DFT results

Hf12C8As5 (P-6m2, No. 187) | r2SCAN | average volume per atom 14.9 Å^3/atom
V13O14 (P-1) | r2SCAN (remark: the magnetic order is undecided) | highest magnetic moment on any atom 2.06 Bohr magnetons | magnetization 0.12 T | magnitude of the spin polarization at the Fermi level 23 % | energy change from FM to the most stable non-FM ordering -334 meV per magnetic atom
NbPtAl (Cmcm, No. 63), (100) surface | r2SCAN | E_surf 2.28 J/m2
Pd12Ag6Tl (R-3, No. 148) | r2SCAN | bulk modulus K 149 GPa
CuAl2-type iron distannide | r2SCAN | average volume per atom 19.3 Å^3/atom [experiment: volume = 18.92 Å³/atom (295 K, diffraction)]
WNi5Cu3 (Pmm2, No. 25), (001) surface | RPBE | CO adsorption energy (RPBE) -1.23 eV
Rb2Zn3O4 (C2/c) | r2SCAN | mass density 5.15 g/cm3 | energy relative to the most stable decomposition products -28 meV per atom | cohesive energy (E_coh) 3.48 eV atom⁻¹
Pt18Te17 (Cm), (001) surface, slab: large | BEEF-vdW, on RPBE's structures | ΔE_ads of H* (DFT, BEEF-vdW) 0.00 eV | OOH adsorption energy (BEEF-vdW) 3.60 eV | BEEF-vdW adsorption energy of H relative to that of OOH -3.59 eV
Mg3Al6Mo4Se6S14 (P3) | HSE06 | calculated E_g 0.59 eV
Sc2ZrIrPt2Sb3 (Imm2) | HSE06 | net magnetic moment μ 0.00 μB/atom
BaAgZnAlTe4 (I-4, No. 82), (310) surface | r²SCAN+rVV10 | E_surf 0.43 J/m2
CsCl-type strontium oxide | r2SCAN | mass density 5.76 g/cm3 | energy relative to the most stable decomposition products 381 meV per atom | cohesive energy (E_coh) 4.91 eV atom⁻¹ [experiment: SrO (Fm-3m): cohesive energy = 1002 kJ/mol (atomization energy of the solid, per formula unit); SrO (cubic, Fm-3m): density = 5.1 g/cm³ (298 K)]
ordered Sc4C2SI0.5Br0.5 (Pmm2, No. 25) | r2SCAN | mass density 4.22 g/cm3 | energy relative to the most stable decomposition products 21 meV per atom | cohesive energy (E_coh) 5.75 eV atom⁻¹ | DOS at the Fermi level 0.38 per eV per atom
AlB4 (Pnma, No. 62) | r2SCAN | mean surface energy of the equilibrium morphology 1.15 J/m2 | equilibrium morphology flatness 1.19 | elongation of the Wulff shape 1.19 | Wadell sphericity of the Wulff polyhedron 0.94 | nanoparticle formation energy (size 5 nm) 0.179 eV atom⁻¹
K2AcF5 (Cmcm) | r2SCAN | average volume per atom 19.0 Å^3/atom
ScAl2Ge (I4/mmm) | r2SCAN | average energy of a set of vacancies 1.60 eV
LuCuO2 (R-3m, No. 166) | r2SCAN | average volume per atom 14.6 Å^3/atom
Ti2Fe2Os2AlSb (P-4m2, No. 115) | HSE06 | calculated E_g 1.44 eV
Na2HfGeO5 (P21/c, No. 14) | HSE06 | calculated lowest direct bandgap 5.08 eV
Ag3Nb4O12 (R3) | r2SCAN | highest magnetic moment on any atom 0.18 Bohr magnetons | magnetization 0.05 T | energy change from FM to the most stable non-FM ordering 4 meV per magnetic atom
Y6Mg3O2N2Se6F2 (P-1, No. 2) | HSE06 | calculated lowest direct bandgap 3.54 eV
Fe5CoAl6 (P2/m, No. 10) | r2SCAN | E_form -0.24 eV atom⁻¹
MgBe2(PO4)2 (R3) | HSE06 | average volume per atom 10.8 Å^3/atom
Ag8Al6RhHfF32 (P-1, No. 2) | r2SCAN | bulk modulus K 52 GPa
RbScHf2Se6 (P-31m, No. 162) | r²SCAN+rVV10 | E_form -1.70 eV atom⁻¹
KZr3O2N2 (P63mc, No. 186) | r2SCAN | E_form -2.30 eV atom⁻¹
Ta3Ga2C2 (P-3m1, No. 164) | r2SCAN | shear modulus 115 GPa | Young modulus 288 GPa
PrFeGe2O7 (P21/c, No. 14) | r²SCAN+U (on a learned potential's structures, which DFT didn't relax again where its forces were small, with any size correction from that potential's own relaxations) | lowest energy barrier for long-range migration of interstitial Cu 0.7 eV
V3Ni10Al (C2/m, No. 12) | r2SCAN | net magnetic moment μ 0.00 μB/atom
PtSn2Te (P-3m1, No. 164) | r²SCAN+rVV10 | mass density 8.98 g/cm3 | energy relative to the most stable decomposition products 164 meV per atom | cohesive energy (E_coh) 4.18 eV atom⁻¹ | DOS at the Fermi level 0.35 per eV per atom
Tm8C3S6 (P-31m, No. 162) | r2SCAN | E_form -1.83 eV atom⁻¹
Cs2GeF6 (cesium hexafluorogermanate) (Fm-3m, No. 225) | r²SCAN+rVV10 | mass density 4.33 g/cm3 | energy relative to the most stable decomposition products -58 meV per atom | cohesive energy (E_coh) 4.28 eV atom⁻¹ [experiment: density = 4.1 g/cm³ (298 K)]